{"formula": "tetragonal Ga3P2As", "sg": "I-4m2", "case": "(100) face, thickness t = 7.8 Å", "xc": "HSE06@PBE", "ionization potential [eV]": 5.6}
{"formula": "trigonal Sc5InN6", "sg": "P-3m1", "xc": "MACE-MPA-0 (machine-learned potential)", "energy of formation [eV per atom]": -1.6}
{"formula": "wurtzite AlP", "case": "Ge replacing P, 1 in every 18 substituted", "xc": "DFT-LDA", "remark": "doubtful: it includes the strain energy of another functional's geometry", "substitution energy [eV]": 2.4}
{"formula": "TaSi2", "sg": "P3212", "xc": "GGA-PBE", "lattice constant a [Å]": 4.808, "lattice constant c [Å]": 6.595}
{"formula": "wurtzite GaAs", "sg": "P63mc", "case": "Ge replacing Ga, 1 in every 24 substituted", "xc": "DFT-LDA", "remark": "doubtful", "substitution energy [eV]": 1.2}
{"formula": "orthorhombic Al3GaP3As", "sg": "Amm2", "xc": "PET-OMat-S (machine-learned potential)", "volume [Å³ per atom]": 22}
{"formula": "tetragonal In4Sn3Pb", "sg": "I-42m", "xc": "MACE-MPA-0 (machine-learned potential)", "volume [Å³ per atom]": 29}
{"formula": "trigonal Ge3C", "sg": "P3m1", "case": "Sb replacing Ge (next to 4 Ge), 1 in every 27 substituted", "xc": "GFN1-xTB (tight binding)", "density of states within about 0.4 eV of the Fermi level [states/eV per atom]": 0.170}
{"formula": "orthorhombic TaNbN2", "sg": "Imm2", "case": "(100) face, thickness t = 4.4 Å", "xc": "r2SCAN meta-GGA", "work function [eV]": 4.1}
{"formula": "orthorhombic TiNiGe2", "sg": "Pmn21", "xc": "PET-OMat-S (machine-learned potential)", "remark": "without LO-TO splitting", "top optical phonon [cm⁻¹]": 294}
{"formula": "tetragonal CuAl", "sg": "P4/mmm", "case": "(110) face, thickness t = 10.3 Å", "xc": "revPBE", "remark": "doubtful: it includes the strain energy of another functional's geometry", "surface energy [J/m²]": 1.0}
{"formula": "orthorhombic MgSiAs2O8", "sg": "Amm2", "case": "neutral As vacancy defect (site 1 of 2), 24 atoms per supercell", "xc": "optB88-vdW", "net spin moment of the cell [μB]": 3, "largest spin moment on one atom [μB]": 0.769}
{"formula": "chalcopyrite BeSiAs2", "case": "(110) face, thickness t = 11.3 Å", "xc": "r2SCAN meta-GGA", "ionization potential [eV]": 5.4}
{"formula": "orthorhombic Sr2HfO4", "sg": "Pbam", "case": "(010) face, thickness t = 10.3 Å", "xc": "PET-OMat-S+D3(BJ) (machine-learned potential)", "surface energy [J/m²]": 1.4}
{"formula": "tetragonal Ni6GaSi", "sg": "P4/mmm", "case": "Pt replacing Ni (next to 8 Ni and 4 Si), 4.17% Pt substitution", "xc": "GGA-PBEsol", "lattice constant a [Å]": 3.511, "lattice constant c [Å]": 7.046, "mean distance from the doped site to its 12 nearest neighbours [Å]": 2.519, "change in volume per atom [%]": 1.768}
{"formula": "SnGe2O6", "sg": "C2/c", "case": "Sb substituting for Sn, 1 in 4", "xc": "r2SCAN+rVV10", "calculated widest gap near the Fermi level [eV]": 2.286, "calculated gap between filled and empty levels [eV]": 0.000}
{"formula": "ZnAl2", "sg": "P-3m1", "case": "(10-10) surface, 14.5 Å film", "xc": "GGA-PBE", "work function [eV]": 4.0}
{"formula": "bcc Fe", "sg": "Im-3m", "case": "(110) surface, 5.9 Å film", "xc": "DFT-LDA", "net moment [μB per atom]": 2.5}
{"formula": "Y2C electride", "sg": "R-3m", "case": "(11-20) face, thickness t = 8.9 Å", "xc": "r2SCAN meta-GGA", "density of states within about 0.2 eV of the Fermi level [states/eV per atom]": 0.958}
{"formula": "cubic MnS2", "sg": "Fd-3m", "case": "(001) face, thickness t = 7.0 Å", "xc": "GGA-PBEsol", "surface energy [J/m²]": 0.6}
{"formula": "SnSeTe", "case": "free-standing 2D crystal", "xc": "r2SCAN meta-GGA", "remark": "doubtful", "work function [eV]": 5.0}
{"formula": "TiO2-B", "case": "(100) face, thickness t = 5.8 Å", "xc": "r2SCAN meta-GGA", "electron affinity [eV]": 4.5, "measured": "TiO2 (rutile, P42/mnm): electron affinity = 4 eV"}
{"formula": "zinc blende SnC", "xc": "r2SCAN meta-GGA", "calculated band gap [eV]": 1.0}
{"formula": "orthorhombic TiPdAlAs", "sg": "Pmn21", "case": "(100) face, thickness t = 5.4 Å", "xc": "GGA-PBEsol", "remark": "doubtful", "density of states within about 0.2 eV of the Fermi level [states/eV per atom]": 0.396}
{"formula": "orthorhombic CoNiB2", "sg": "Amm2", "case": "C replacing B (next to 2 B), 8.33% C substitution", "xc": "GGA-PBEsol", "remark": "doubtful: the average over energy may be far from the value at the Fermi level itself, and can even change the other way", "density of states within about 0.4 eV of the Fermi level [states/eV per atom]": 0.464}
{"formula": "trigonal InGaSe2", "sg": "P3m1", "case": "free-standing 2D crystal, 3 monolayers", "xc": "r2SCAN+D3(BJ)", "mean distance to the nearest neighbour [Å]": 2.555, "height between the outermost atoms [Å]": 21.63, "mean spacing of the layers [Å]": 8.279}
{"formula": "α-cristobalite SiO2", "case": "(100) face, thickness t = 7.4 Å", "xc": "MS2", "remark": "doubtful: it includes the strain energy of another functional's geometry", "surface energy [J/m²]": 0.7, "measured": "SiO2 (amorphous): mean surface energy = 0.259 J/m² (296 K, surface enthalpy, dried precipitated silica gel, heat of solution calorimetry)"}
{"formula": "tetragonal BiCuSeO", "sg": "P4/nmm", "case": "(100) face, thickness t = 4.0 Å", "xc": "RPBE", "remark": "doubtful: it includes the strain energy of another functional's geometry", "surface energy [J/m²]": 0.2}
{"formula": "orthorhombic CoPtGeSi", "sg": "Pmn21", "xc": "r2SCAN+rVV10", "remark": "doubtful: it includes the strain energy of another functional's geometry", "energy of formation [eV per atom]": -0.4}
{"formula": "LuAsO4", "sg": "I41/amd", "case": "P substituting for As, 1 in 8", "xc": "GGA-PBEsol", "substitution energy [eV]": -3.9}
{"formula": "WMoS4", "sg": "Pmma", "case": "sheet, 1 layer", "xc": "optB88-vdW", "ionization potential [eV]": 6.1}
{"formula": "AlSb", "sg": "F-43m", "xc": "r2SCAN meta-GGA", "calculated smallest direct gap [eV]": 2.066, "measured": "smallest direct gap = 2.3 eV"}